Calculated properties

A two-dimensional (2D) nanosheet of ordered In₀.₅Ga₀.₅S (R3m, no. 160) (2 layers) was studied in HSE06@PBE, where its calculated lowest direct band-gap energy E_dir equals 2.307 eV.
As measured, bulk SnO2 (rutile, P42/mnm) has a band gap of 3.8 eV (powder, UV-vis-NIR diffuse reflectance). Within DFT-PBE, the (100) facet of cassiterite (tin dioxide) (9.6 Å film) is found to have a calculated lowest direct band-gap energy E_dir of 1.509 eV.
In experiments on bulk MgSiO3 (enstatite, Pbca), the band gap is 8.8 eV (300 K, normal-incidence specular reflectance). magnesium metasilicate (100) (C2/m, no. 12) (12.6 Å film) was studied in DFT-PBE, where its calculated lowest direct band-gap energy E_dir equals 4.657 eV.
Within HSE03, the (110) surface of ThCl4 (I41/amd) (14.9 Å film) is found to have a calculated lowest direct band-gap energy E_dir of 5.065 eV.
Within hybrid DFT (HSE06), Sn3SeS5 (R3) is found to have a calculated lowest direct band-gap energy E_dir of 2.108 eV.
In experiments on bulk CdO (Fm-3m), the smallest direct gap is 2.28 eV (100 K, thermoreflectance). rock-salt cadmium oxide (001) (4.7 Å film) was studied in DFT-PBE (remark: doubtful: the gap is so narrow that the bands may be crossed or inverted), where its calculated lowest direct band-gap energy E_dir equals 1.382 eV.
In the lab, Cs2PtBr6 (Fm-3m) shows an optical gap of 1.88 eV (powder). Within HSE06@PBE, vacancy-ordered double perovskite Cs2PtBr6 (Fm-3m) is found to have a calculated lowest direct band-gap energy E_dir of 2.406 eV.
Within DFT (LDA), the (11-20) surface of ScAlN2 (P3m1) (10.0 Å film) is found to have a calculated lowest direct band-gap energy E_dir of 2.312 eV.